Q: What does GGA-PBEsol give for ordered Hf0.5Zr1.5MoN3 in P-3m1?
A: The volume is 11 Å³ per atom.

Q: What does SevenNet-l3i5+D3(BJ) (machine-learned potential) give for defect chalcopyrite CdGa2Se4 (+2% (110) biaxial strain)?
A: The volume is 26 Å³ per atom.
Experiment gives unstrained CdGa2Se4 (I-4) a volume of 25.28 Å³/atom (diffraction).

Task: estimate the GGA-PBE result for Al3BGa2N6 in P3m1.
Answer: volume 10 Å³ per atom

Task: estimate the GGA-PBEsol result for CoNb in Pm-3m.
Answer: volume 14 Å³ per atom

Task: estimate the GFN1-xTB (tight binding) result for ordered Sn0.25Si0.75C in P3m1 (+2% (0001) biaxial strain).
Answer: volume 12 Å³ per atom

Q: What does GGA-PBEsol give for O2V in I4/mmm (+1% (100) biaxial strain)?
A: The volume is 23 Å³ per atom.
Measurements on unstrained O2V (P21/c) find a volume of 9.79 Å³/atom (diffraction).

Task: estimate the MEAM (force field) result for wurtzite AlN (-1.5% (0001) biaxial strain).
Answer: volume 10 Å³ per atom
As measured, unstrained AlN (P63mc) has a volume of 10.43 Å³/atom (diffraction).

Task: estimate the GGA-PBEsol result for AgAu2N in P4/mmm (+0.5% (001) biaxial strain).
Answer: volume 19 Å³ per atom